Calculated properties

According to DFT-PBEsol, zinc sulfide [P6_3/mmc, no. 194] has a V/N of 16.0 Å³ per atom. Measurements on ZnS (4-layer polytype, P63mc) find a volume of 19.81 Å³/atom (diffraction).
According to MACE-MPA-0 (machine-learned potential), WGeSi [I4mm, no. 107] has a V/N of 14.4 Å³ per atom.
According to DFT (LDA), Ge3Ga2Te6 [R3m] has a V/N of 26.0 Å³ per atom.
According to DFT-PBEsol, hafnium titanate [P2_1, no. 4] (biaxial ε∥ = -2.25%, (001) plane) has a V/N of 10.1 Å³ per atom.
At the PET-MAD-S 1.6 (machine-learned potential) level, InLiRbCsCl6 [F-43m, no. 216] shows a V/N of 26.9 Å³ per atom.
According to rev-vdW-DF2, ferrous chloride [R-3m, no. 166] (biaxial ε∥ = +1.5%, (0001) plane) has a V/N of 20.7 Å³ per atom. Experimentally, unstrained FeCl2 (R-3m) has a volume of 21.91 Å³/atom (diffraction).
At the DFT-PBE level, SnCe2SiO8 [I-4m2, no. 119] shows a V/N of 14.3 Å³ per atom.
According to SevenNet-0 (machine-learned potential), Nb2HfCN2 [P3m1, no. 156] (biaxial ε∥ = +3%, (0001) plane) has a V/N of 11.7 Å³ per atom.
At the DFT (LDA) level, Na3AsTe4 [I-42m] (at 3 GPa) shows a V/N of 25.2 Å³ per atom.
According to PET-OMat-S (machine-learned potential), Cd2Mg2STe3 [Pmm2, no. 25] has a V/N of 32.4 Å³ per atom.
At the DFT-PBEsol level, Ga2Y [P6/mmm, no. 191] shows a V/N of 20.2 Å³ per atom. In experiments on it, the volume is 21.10 Å³/atom (diffraction).
At the DFT-PBE level, rock-salt scandium arsenide [Fm-3m, no. 225] (biaxial ε∥ = -1%, (001) plane) shows a V/N of 20.3 Å³ per atom. In the lab, unstrained ScAs (Fm-3m) shows a volume of 20.39 Å³/atom (diffraction).
At the DFT-PBEsol level, Al4PtCuCo2 [P1, no. 1] shows a V/N of 12.8 Å³ per atom.
According to PBE+U, Cu10EuP4 [C2/m, no. 12] has a V/N of 14.2 Å³ per atom.
At the DFT-PBEsol level, In8SeS4Te3 [Cmm2, no. 35] shows a V/N of 27.1 Å³ per atom.
At the SevenNet-0 (machine-learned potential) level, Mn2Fe3PdNi4 [P4mm] (+1.5% uniaxial strain along [110]) shows a V/N of 12.1 Å³ per atom.